| Crystal | Space group | Case | Method | Result | measured |
|---|---|---|---|---|---|
| Mg2CdHgSe4 | Pm | +0.5% biaxial strain in the (100) plane | GLLB-SC | calculated direct band gap 1.901 eV | - |
| In₂S₃ (indium sulphide) | R3̄c, rhombohedral | - | mTASK | calculated direct band gap 2.110 eV | In2S3 (β, I41/amd): smallest direct gap = 2.03 eV (300 K, optical) |
| Al₂PSb | Cm, monoclinic | same cell size and shape as Ga₂PSb | PBEsol+D3 | calculated direct band gap 0.816 eV | - |
| stannite-type Cu₂HgSnTe₄ | - | - | PBE0 | calculated direct band gap 1.007 eV | - |
| Pb₃ZnS₂Se₂ | R3m, rhombohedral | same cell size and shape as Pb₃CdS₂Se₂ | LDA | calculated direct band gap 0.635 eV | - |
| LuBiO4 | C2/c | on the lattice of ScBiO4 | HSE06 | calculated direct band gap 2.525 eV | - |
| CaMg₂H₆ | P4/mmm, tetragonal | same cell size and shape as SrMg₂H₆ | HSE06 | calculated direct band gap 3.504 eV | - |
| NaAgF₂ | P6₃/mmc, hexagonal | - | HSE06 | calculated direct band gap 3.796 eV | - |
| wurtzite beryllia | - | (101̄0) in-plane biaxial strain of -2% | PBEsol | calculated direct band gap 7.715 eV | unstrained BeO (P63mc): band gap = 10.6 eV |
| BaMg₂O₃ | Immm, orthorhombic | at 4 GPa | HSE06 | calculated direct band gap 5.089 eV | - |
| In3GaAlAs5 | R3m | - | r²SCAN | calculated direct band gap 0.301 eV | - |
| rutile titania | - | - | HSE06 | calculated direct band gap 3.361 eV | smallest direct gap = 3.2 eV (rutile) |
| Ca3N2 | P-3m1 | -1.2% biaxial strain in the (10-10) plane | evGW@r2SCAN | calculated direct band gap 3.373 eV | unstrained Ca3N2 (α, anti-bixbyite, Ia-3): band gap = 1.55 eV |
| LuMoN3 | Ama2 | - | PBEsol | calculated direct band gap 1.398 eV | - |
| SrB2HfO6 | R-3c | on the lattice of BaB2HfO6 | AM05 | calculated direct band gap 4.916 eV | - |
| Mg3Hg2Te5 | R3m | - | SCAN0 | calculated direct band gap 1.810 eV | - |
| RbBrF₂ | R3̄m, rhombohedral | - | HISS | calculated direct band gap 5.593 eV; directionally averaged hole effective mass (harmonic mean) 2.795 m_e; c11 20.35 GPa; c12 10.22 GPa; c13 12.90 GPa; c33 26.14 GPa | - |
| MgGa2Se4 | P-42m | - | HISS | calculated direct band gap 2.722 eV; Hill-averaged shear modulus GH 23.12 GPa; polycrystalline Young's modulus (Hill) 59.16 GPa; c11 70.14 GPa; c12 49.09 GPa; c13 28.47 GPa | MgGa2Se4 (defect chalcopyrite-like, tetragonal, I-4): band gap = 2.96 eV (powder, 300 K, UV-Vis-NIR diffuse reflectance) |
| OsSb₄ | C222₁, orthorhombic | - | r²SCAN | calculated direct band gap 0.713 eV | - |
| PtCl3I | C2/m | +2.4% biaxial strain in the (001) plane | LDA | calculated direct band gap 0.231 eV | - |
| Ga₅AlP₆ | Pmm2, orthorhombic | - | HSE06 | calculated direct band gap 2.289 eV | - |
| InGaS₂Se | Cmc2₁, orthorhombic | uniaxially strained by -0.75% along [010] | HSE06+D3(BJ) | calculated direct band gap 2.579 eV; strain energy per atom 0.174 meV/atom; tension-positive uniaxial stress -0.350 GPa | - |
| Na3AgCl3Br | Pm-3m | - | WC | calculated direct band gap 3.162 eV | - |
| AuIrS₂ | R3̄m, rhombohedral | uniaxially strained by +1% along [0001] | RS-DDH | calculated direct band gap 2.055 eV | - |